| Crystal | Symmetry | Case | lab value | Theory | Remark | Result |
|---|---|---|---|---|---|---|
| Cs$_{2}$F$_{6}$GaIn | Fm-3m | - | - | r2SCAN+rVV10 | - | volume 18 Å³/atom |
| ZnO (zinc monoxide) | - | (10-10) slab | - | DFT (r2SCAN) | - | surface energy 1.1 J/m2 |
| Gd$_{7}$O$_{32}$SiTiV$_{7}$ | Fmm2 | (010) slab | - | DFT (r2SCAN) | - | surface energy 0.7 J/m2 |
| O$_{4}$PaPr | R-3m | - | - | DFT (r2SCAN) | - | volume 14 Å³/atom |
| CaGeHfO$_{5}$ | C2/c | - | - | a hybrid's calculation of manganese's light (HSE06 ΔSCF on r2SCAN+U's structure, scaled to measurement) | - | energy of Mn²⁺'s emission 2.02 eV |
| Mg$_{7}$SnTe$_{8}$ | F-43m | interstitial hydrogen | - | r2SCAN, against HSE06's band edges | - | defect's acceptor level, above the valence-band top 0.38 eV; defect's deepest level, from the nearer band edge 0.38 eV; formation energy of interstitial H⁺ at the valence-band top 1.45 eV |
| BiFH$_{2}$O$_{2}$ | P2$_{1}$/m | - | - | r2SCAN+D4 | - | volume 11 Å³/atom |
| Ga4Sb3S4 | P312 | - | - | hybrid DFT (HSE06) | - | calculated band gap 1.4 eV |
| Sc4Te4Se | I4/m | - | - | DFT (r2SCAN) | - | energy of formation -1.5 eV/atom |
| GaSbO$_{4}$ (gallium antimonate) | P2$_{1}$/c | - | GaSbO4 (tetragonal, P42/mnm): density = 6.57 g/cm³ | DFT (r2SCAN) | - | density 6.50 g/cm³; energy above competing phases -101 meV/atom; cohesive energy 4.54 eV/atom |
| AgBeGaO$_{3}$ | R3m | (10-11) slab | - | DFT (r2SCAN) | may be polar | surface energy 1.1 J/m2 |
| LiMgO$_{6}$ScTe | R3 | - | - | hybrid DFT (HSE06) | - | calculated band gap 5.1 eV |